{"formula": "Tl2O", "sg": "R-3m", "xc": "r2SCAN+rVV10", "ΔH_f [eV/atom]": -0.68, "measured": "formation enthalpy = -179 kJ/mol, or -0.617 eV per atom"}
{"formula": "Ba3NaS6Ta", "sg": "R-3c", "xc": "r2SCAN+rVV10", "u_rms,∥c(S, 298 K) [angstrom]": 0.097, "root-mean-square displacement of sulfur perpendicular to the c axis at 298 K [angstrom]": 0.099}
{"formula": "BaS5Sr4", "sg": "Immm", "xc": "r2SCAN+rVV10 and r2SCAN", "position of the strongest infrared absorption band [cm^-1]": 169, "band strength A of the most intense IR absorption [km/mol]": 997, "combined IR intensity of all vibrational modes [km/mol]": 3525, "maximum polar-mode LO frequency ω_LO [cm^-1]": 289}
{"formula": "As2CaPd2", "sg": "I4/mmm", "xc": "DFT-r2SCAN", "free-carrier plasma frequency [eV]": 5.0, "rms Fermi velocity [×10⁶ m/s]": 0.71, "ω_log [meV]": 8.9, "α²F(ω)/ω-weighted RMS phonon energy [meV]": 13, "Eliashberg function moment 2∫ω α²F(ω) dω [meV²]": 93, "median phonon energy weighted by α²F(ω)/ω [meV]": 7.2}